Simulation summary

monoclinic Cu2 Nb1 Ti1 [P2/m] / PET-OMat-S (machine-learned potential) / energy of formation 0.01 eV per atom
trigonal Ga2 In2 S1 Se3 [P3m1], point defect Cd(Ga) (next to 1 Ga and 3 Se), 12.5% Cd substitution / PBE+D3(BJ) (remark: doubtful) / net spin moment of the cell 0.215 μB / largest spin moment on one atom 0.019 μB
A15 Nb3Sn [Pm-3n], point defect V(Nb)^0, in the tin-rich limit, using a cell of 32 atoms / DFT-r2SCAN (remark: doubtful: it includes the strain energy of another functional's geometry) / defect formation energy 1.54 eV
orthorhombic Pd1 Sn4 [Ccce] / DFT-r2SCAN / energy of formation -0.15 eV per atom [measured: formation enthalpy = -135 kJ/mol]
zinc-blende GaP / DFT-PBEsol / calculated band gap 1.47 eV [measured: band gap = 2.24 eV (p-type)]
trigonal Ga1 La1 Mg1 [P31m], point defect Sn(Mg), site fraction 1/9 / DFT-r2SCAN / lattice constant a 7.611 Å / lattice constant c 4.613 Å / mean distance from the doped site to its 12 nearest neighbours 3.304 Å / change in volume per atom 0.108 %
trigonal S1 Se1 W1 [P-3m1], ultrathin sheet, thickness of 2 layers / GLLB-SC / calculated smallest direct gap 2.201 eV [measured: S1 Se1 W1 (alloy, P63/mmc): optical gap = 1.77 eV (1 layer, micro-photoluminescence peak)]
YPtZn [I4mm], Cu substituting for Zn, 20% Cu / DFT-PBE / density of states within about 0.4 eV of the Fermi level 0.384 states/eV per atom
tetragonal Hf3 Si2 [P4/mbm] / DFT (LDA) / density of states within about 0.2 eV of the Fermi level 0.731 states/eV per atom
Ga2AlSb3 [P3m1], (11-20) surface, 6.6 Å film / HSE06@PBE / electron affinity 4.41 eV
TiBr2Cl2 [C2] / PBE+D3(BJ) / mean electron mass 3.96 electron masses
HfTaC2 [P4/mmm] / AM05 / density of states within about 0.4 eV of the Fermi level 0.244 states/eV per atom
trigonal Mg1 S4 Zn3 [P3m1], (11-20) slab, slab thickness = 9.6 Å / PBE+D3(BJ) / ionization potential 6.12 eV
trigonal Ge1 Se6 Sn2 [P-31m], ultrathin sheet, thickness of 2 layers / PBE+D3(BJ) / calculated band gap 0.35 eV
monoclinic C2 N3 Zr5 [C2/m], (100) slab, slab thickness = 7.3 Å / DFT-PBEsol / calculated band gap 0.00 eV
Hf2 S1 Se4 Te3 Zr2, ultrathin sheet / DFT-PBEsol / work function 5.01 eV